DFT results

## orthorhombic GeAsSe [Pnna], +3% biaxial strain in the (001) plane
rVV10 results
volume: 27.3 Å³ per atom
measured: unstrained GeAsSe (Pnna): volume 24.94 Å³/atom (diffraction)

## monoclinic SnMoSe4 [Cm]
rVV10 results
lowest optical phonon at the zone centre (negative if imaginary): 48.61 cm⁻¹

## tetragonal BaEu4La [P4/mmm]
GGA-PBEsol results
lowest optical phonon at the zone centre (negative if imaginary): 31.26 cm⁻¹

## Rh2Ni4AlGe5 [I4/mmm]
r²SCAN+rVV10 results
energy of formation: -0.20 eV per atom

## Ba2Sr4ZrO8 [I4/mmm]
GGA-PBEsol results
mean electron mass: 0.64 electron masses

## hexagonal K3Sb (potassium antimonide) [P63/mmc]
r²SCAN results
volume: 43.0 Å³ per atom
measured: volume 42.02 Å³/atom (diffraction)

## trigonal Co2Pt [P-3m1]
PBEsol+DMFT results
largest lasting moment of a d shell in the paramagnet: 1.077 μB
largest instantaneous moment of a d shell: 1.725 μB
mass enhancement of the quasiparticles: 2.598

## SrMgAsO4F [C2/c], on the lattice of CaMgAsO4F
HSE results
calculated smallest direct gap: 6.582 eV

## rock-salt tin selenide [Fm-3m]
PET-OMAD-S (machine-learned potential) results
volume: 26.3 Å³ per atom
measured: volume 27.27 Å³/atom (diffraction)

## cubic Ba2ScSnO6 [Fm-3m]
GGA-PBEsol results
energy of formation: -2.60 eV per atom

## Zr4Al5B3 [P-6m2]
r²SCAN+D3(BJ)-ATM results
density of states within about 0.4 eV of the Fermi level: 0.154 states/eV per atom

## rhombohedral Y2TeH4 [R-3m]
GGA-PBEsol results
elastic Debye temperature: 452.1 K

## rhombohedral LuNiCuZn [R3m]
PET-OMat-S (machine-learned potential) results
shear modulus (Hill average): 33.58 GPa
Young's modulus (Hill average): 88.69 GPa
elastic constant C11: 165.8 GPa
elastic constant C12: 81.67 GPa
elastic constant C13: 50.18 GPa
elastic constant C33: 92.70 GPa

## orthorhombic B5N3PAs [Imm2], +0.75% shear strain between [001] and [100]
PET-OMAD-S (machine-learned potential) results
energy relative to the unstrained cell: 0.309 meV/atom
shear stress: 1.624 GPa

## tetragonal Ni2CuSn [I4/mmm]
r²SCAN results
lowest optical phonon at the zone centre (negative if imaginary): 147.5 cm⁻¹

## hexagonal V2CPb [P63/mmc], on the lattice of V2CSn
LAK results
density of states within about 0.2 eV of the Fermi level: 0.572 states/eV per atom

## Cu3Sn2Pb [R32]
r²SCAN results
density of states within about 0.4 eV of the Fermi level: 0.339 states/eV per atom

## tetragonal TiCrRu2Ir4 [P4/mmm]
GGA-PBEsol results
energy of formation: -0.36 eV per atom

## AgAl4 [R-3m], on the lattice of CoAl4
r²SCAN results
mean distance to the nearest neighbour: 2.681 Å
mean distance from the Ag site to its 6 nearest neighbours: 2.692 Å

## trigonal LaPbSbO6 [P312], at 15 GPa
evGW0@PBEsol results
calculated smallest direct gap: 4.424 eV

## hexagonal Y3CuSnS7 [P63], +1% biaxial strain in the (0001) plane
GGA-PBEsol results
volume: 20.5 Å³ per atom

## orthorhombic ordered CsLaZn0.5Cd0.5S3 [Amm2]
PET-OMat-S+D3(BJ) (machine-learned potential) results
remark: without LO-TO splitting
top optical phonon: 304 cm⁻¹

## tetragonal CdSnS2 [P4/mmm]
optB88-vdW results
remark: without LO-TO splitting
top optical phonon: 186 cm⁻¹

## rhombohedral ZrS2 (zirconium disulfide) [R-3m]
r²SCAN+D3(BJ) results
lattice constant a: 3.675 Å
lattice constant c: 17.90 Å
density: 3.695 g/cm³
mean distance to the nearest neighbour: 2.563 Å
measured: ZrS2 (hexagonal, P-3m1): density 3.82 g/cm³ (theoretical density)

## orthorhombic TaGe2 (tantalum digermanide) [Fddd]
PET-OMAD-S (machine-learned potential) results
energy of formation: -0.31 eV per atom

## CaRuIrAs2 [I-4m2]
HISS results
density of states within about 0.2 eV of the Fermi level: 0.274 states/eV per atom

## rhombohedral Rb2AuCl [R3m]
GGA-PBEsol results
lowest optical phonon at the zone centre (negative if imaginary): 51.17 cm⁻¹
mean electronic relative permittivity: 3.207
long-wavelength refractive index (mean over directions): 1.791
birefringence (extraordinary less ordinary index): -0.062

## InBiSe4 [P2/c]
GGA-PBEsol results
calculated band gap: 0.00 eV

## rhombohedral ordered AlAs0.2Sb0.8 [R3m], +2.25% shear strain between [0001] and [11-20]
HSE results
lowest optical phonon at the zone centre (negative if imaginary): 40.44 cm⁻¹

## cubic BaMg3Te4 [Pm-3m]
GGA-PBEsol results
bulk modulus: 41 GPa

## tetragonal CuO (cupric oxide) [P42/mmc], +1.2% uniaxial strain along [001]
r²SCAN results
resistivity from phonons at 300 K (in the basal plane): 48.16 μΩ cm
resistivity from phonons at 300 K (along c): 23.05 μΩ cm
electron-phonon coupling constant λ: 0.451
electrons' mean free path at 300 K: 3.551 nm

## tetragonal W2IrNiCu2Al2 [P-4m2]
PET-OMat-S (machine-learned potential) results
remark: doubtful: it relaxed to a cell whose proportions differ from the given one's by over 8%
elastic constant C44: 81.16 GPa
Poisson's ratio (Hill average): 0.394
longitudinal speed of sound in a polycrystal: 4.615 km/s
transverse speed of sound in a polycrystal: 1.934 km/s
elastic Debye temperature: 271.8 K